First-principles data

| formula | space group | method | remark | incompressibility [GPa] | observed |
|---|---|---|---|---|---|
| vanadium aluminum carbide MAX phase | - | PET-OMAD, Reuss's bound at 300 K, on a structure that the potential relaxed and DFT didn't | - | 161 | bulk modulus 201 GPa (powder, synchrotron X-ray diffraction in diamond-anvil cell) |
| CaGeO3 perovskite | Pnma | r2SCAN0 | - | 222 | bulk modulus 194 GPa (orthorhombic perovskite, single crystal, high-pressure single-crystal X-ray diffraction) |
| bixbyite yttrium oxide | - | PET-OMAD, Reuss's bound at 300 K, on a structure that the potential relaxed and DFT didn't | - | 139 | bulk modulus 149.5 GPa (single crystal, Brillouin scattering) |
| pyrite-type manganese disulfide | - | r2SCAN0 | - | 70 | bulk modulus 76 GPa (hauerite, static compression) |
| FeGeH₆O₆ | P1 | r2SCAN+rVV10 | - | 91 | FeGeH6O6 (tetragonal stottite, P42/n): bulk modulus 78.4 GPa (single crystal, 300 K, high-pressure single-crystal X-ray diffraction) |
| gray As | R-3m | BEEF-vdW | it relaxed far from the starting structure | 16 | bulk modulus 63.1 GPa (298 K) |
| 2H-molybdenum diselenide | P6₃/mmc | HSEsol | - | 40 | bulk modulus 45.7 GPa (2H, high-pressure X-ray diffraction) |
| CdI2-type cobalt(II) bromide | - | optB86b-vdW, Reuss's bound, as under hydrostatic pressure | - | 22 | bulk modulus 24.9 GPa |